{"compound": "intermetallic Mn2Ni3Cu", "space_group": "P4/mmm", "system": "in the Mn2Pd3Cu lattice", "method": "HSEsol", "remark": "doubtful: it relaxed to a cell whose proportions differ from the given one's by over 8%", "magnetic moment [μB per atom]": 0.00}
{"compound": "L21 HfCo2Ga", "system": "uniaxial strain ∥ [111]: -1%", "expt.": "unstrained HfCo2Ga (Fm-3m): saturation moment per atom 0.15 μB", "method": "DFT (PBEsol)", "magnetic moment [μB per atom]": 0.25}
{"compound": "Cu2CoSiSe2Te2", "space_group": "C2", "method": "mBEEF", "remark": "not the ground state", "magnetic moment [μB per atom]": 0.37}
{"compound": "Nd3SnN", "space_group": "Pm-3m", "method": "HISS", "magnetic moment [μB per atom]": 2.00}